First-principles data

PBE+D3 gives a (112̄0) slab of rhombohedral lanthanum aluminate (t_film = 5.4 Å) an electron affinity of 2.04 eV.
GGA-PBEsol gives a neutral W vacancy (VW) in orthorhombic TiWSi₄ (F222) (simulation box of 36 atoms) a density of states within about 0.4 eV of the Fermi level of 0.344 states/eV per atom.
r²SCAN predicts that trigonal Sn₄TeS₃Se₄ (P3m1) has a mean electron mass of 0.39 electron masses.
GGA-PBEsol gives monoclinic Cs₄Hg₂TeS₃ (Pm) a density of 4.961 g/cm³, a mean distance to the nearest neighbour of 2.842 Å, a lattice constant a of 8.121 Å, a lattice constant b of 4.648 Å, a lattice constant c of 10.26 Å and a β of the conventional cell of 91.46 °.
r²SCAN gives the (11-20) surface of InAl2BSb4 (R3m) (6.3 Å film) a work function of 4.57 eV.
PET-OMat-S (machine-learned potential) gives orthorhombic CoCuGe₂ (Pmn2₁) (remark: without LO-TO splitting) a top optical phonon of 256 cm⁻¹.
GGA-PBE predicts that a (112̄0) slab of trigonal ordered Cd₀.₅Zn₀.₅Te (P3m1) (t_film = 6.6 Å) (remark: doubtful: it includes the strain energy of another functional's geometry) has a surface energy of 0.25 J/m².
HSE06@PBE gives a (112̄0) slab of trigonal ordered Ga₀.₅Al₀.₅N (P3m1) (t_film = 9.4 Å) a calculated band gap of 3.64 eV.
GGA-PBE predicts that trigonal Sr₃TaNb₂O₉ (P3̄m1) has a density of states within about 0.4 eV of the Fermi level of 0.227 states/eV per atom.
r2SCAN+rVV10 gives a Cl dopant on a Se site (ClSe) (site 4 of 4) in trigonal ordered Hf₀.₅Zr₀.₅Se₂ (P3̄m1) (1/24 substitution) (remark: doubtful) a net spin moment of the cell of 0.456 μB and a largest spin moment on one atom of 0.092 μB.
SevenNet-0 (machine-learned potential) gives an As dopant on a Te site (AsTe) (site 4 of 4) in trigonal Sc₄GeTe₇ (P3̄m1) (1/21 substitution) (remark: doubtful: it includes the strain energy of another functional's geometry) a substitution energy of 0.49 eV.
r²SCAN predicts that a Zr dopant on a Ti site (ZrTi) (14-fold site) in hexagonal Ti₅Nb (P6/mmm) (1/30 substitution) has a lattice constant a of 4.629 Å, a lattice constant c of 5.646 Å, a mean distance from the doped site to its 14 nearest neighbours of 3.040 Å and a change in volume per atom of 1.109 %.
When bulk GaSb (zincblende, F-43m) is measured, the band gap is 0.81 eV (4 K). r²SCAN gives the (110) surface of zinc-blende GaSb (F-43m) (6.5 Å film) a calculated smallest direct gap of 0.715 eV.
PET-OMat-S (machine-learned potential) gives B substituting for C (next to 6 Ta) in HfTa3C4 (Pm-3m) (1 in 16) a substitution energy of -0.12 eV.
As measured, TiN (Fm-3m) has a volume of 9.51 Å³/atom (diffraction). PET-OMAD-S (machine-learned potential) gives tetragonal TiN (titanium nitride) (I4/mmm) a volume of 9.3 Å³ per atom.
GGA-PBEsol predicts that tetragonal Y₂AuCuSb₄ (P4̄m2) has a lattice constant a of 4.295 Å and a lattice constant c of 9.832 Å.
rev-vdW-DF2 gives a neutral Sb vacancy (VSb) (site 2 of 2) in monoclinic Sb₆Se₂Te₇ (C2/m) (30-atom cell, chemical potentials of the pure elements) a defect formation energy of 1.66 eV.
GGA-PBEsol predicts that a Ni dopant on a Mg site (Ni_Mg) in trigonal Mg₂VBr₆ (P3̄1m) (1/6 substitution) (remark: doubtful: the moment doesn't fit the electron count, so bands are partly filled on this k-mesh) has a calculated widest gap near the Fermi level of 0.856 eV and a calculated gap between filled and empty levels of 0.000 eV.
r²SCAN predicts that orthorhombic Cd₃SeTe₂ (Imm2) has a volume of 33.0 Å³ per atom.
PBE+D3(BJ) gives P substituting for S (site 3 of 4) in Cu5ZnS4Te2 (P3m1) (8.33% P) (remark: doubtful) a lattice constant c of 18.72 Å.
RPBE predicts that a Ti dopant on a vanadium site (Ti_V) in cubic VZn₃ (Pm3̄m) (1/8 substitution) has a density of states within about 0.4 eV of the Fermi level of 0.522 states/eV per atom.
GGA-PBE gives a two-dimensional structure of ordered GaSe₀.₅S₀.₅ (remark: doubtful) an electron affinity of 4.17 eV.
r²SCAN gives orthorhombic CoNi₄Si₁₀ (Immm) a density of states within about 0.4 eV of the Fermi level of 0.182 states/eV per atom.
PET-OMat-S+D3(BJ) (machine-learned potential) predicts that monoclinic HfSnSeS₃ (C2/m) has a volume of 23.0 Å³ per atom.